DFT results

formula & symmetry & case & lab value & theory & remark & calculated bandgap energy [eV] \\
\hline
Au1 Ir1 Se2 & R-3m & - & - & TPSS & - & 0.7 \\
CdZnSn2Sb4 & I-4 & at 4.5 GPa & - & HSE06 hybrid DFT & - & 0.7 \\
Ba1 Br6 Ni1 & R-3m & - & - & HSE06 hybrid DFT & doubtful & 0.7 \\
Ga7 N2 P5 & R3m & - & - & HISS & - & 0.4 \\
α-As2Te3 & C2/m & -1.5% uniaxial strain along [001] & unstrained As2Te3 (C2/m): band gap 1.0 eV (298 K) & HSE06+D3(BJ) & - & 0.6 \\
Cd1 Mg1 S3 Zn1 & Cm & - & - & DD-r²SCANH & - & 3.9 \\
CdNi2AuN & P4/mmm & - & - & DFT (PBEsol) & - & 0.0 \\
hexagonal ZnTe & P6₃mc & +5.4% [1-100]/[11-20] shear strain & ZnTe (P63mc): band gap 2.3 eV (nanostructure, micro-photoluminescence of single nanowires at room temperature) & HSE06 hybrid DFT & - & 2.1 \\
Ba2 Br5 Cl1 In1 Tl1 & P1 & cell parameters taken from Sr₂TlInBr₅Cl & - & DD-RSH-CAM & - & 4.9 \\
MgPb2S2Se & I4/mmm & - & - & HSE06 hybrid DFT & - & 1.6 \\
Be2CdZn2S5 & R3m & +1% biaxial strain in the (11-20) plane & - & M06-SX & - & 3.3 \\
BaBO3 & P1 & - & - & SCAN+rVV10 & - & 4.0 \\
Ba2 Cu2 O2 Se2 Zn1 & I4/mmm & - & band gap 2.22 eV (powder, diffuse reflectance) & HSE06 hybrid DFT & - & 1.5 \\
Mg1 Sn1 Te2 & P3m1 & - & - & PBEsol+SOC & - & 1.0 \\
palmierite-type Ba₃Nb₂O₈ & R-3m & - & - & HSE06 hybrid DFT & - & 6.1 \\
As1 Mn2 N1 Sr1 & Cmcm & - & - & r²SCAN50 & - & 3.7 \\